α-Nd: calculated and measured properties

Young's modulus: calculated: r2SCAN 45 GPa | measured: 37.9 GPa (low reliability)
Volume: calculated: r2SCAN 35.6 Å³/atom | measured: 34.18 Å³/atom (diffraction)